formula & space group & functional & V/N [Å3/atom] & observed \\
\hline
Cs2PaUS6 & Fm-3m & r²SCAN+rVV10 & 28.8 & - \\
TaNb & Fd3̄m, No. 227 & DFT (r2SCAN) & 18.1 & - \\
TaNb₂In & P4/mmm, No. 123 & DFT (r2SCAN) & 18.6 & - \\
La5In2 & Ibam & DFT (r2SCAN) & 33.7 & - \\
LiTlMoF6 & C2 & r²SCAN+U & 16.6 & - \\
Mg₃Ag₄Zn₂ & C2/m, No. 12 & DFT (r2SCAN) & 17.0 & - \\
LaPtCu2Ga2 & Cmmm & DFT (r2SCAN) & 17.2 & - \\
La₅Zn₂Sn₅ & C2/m, No. 12 & DFT (r2SCAN) & 29.4 & - \\
In₃SiF₇ & Cm, No. 8 & r²SCAN+rVV10 & 16.6 & - \\
C₄H₁₀N₁₆O₈ & P1̄, No. 2 & r²SCAN+rVV10 & 9.2 & volume 9.55 Å³/atom (100 K, diffraction) \\
Ba₃Sr₃Ag₂Au & P6̄2m, No. 189 & DFT (r2SCAN) & 39.2 & - \\
Sr₃Sb₂O & Pbam, No. 55 & r²SCAN+rVV10 & 28.9 & - \\
TmZnGa & P6₃/mmc, No. 194 & DFT (r2SCAN) & 19.1 & - \\
Sc3Ni2Al & Fd-3m & DFT (r2SCAN) & 16.8 & - \\
Mg₂Pd₂In & R3̄m, No. 166 & DFT (r2SCAN) & 17.3 & - \\
Ba₂PtAu & P2₁/m, No. 11 & DFT (r2SCAN) & 31.5 & - \\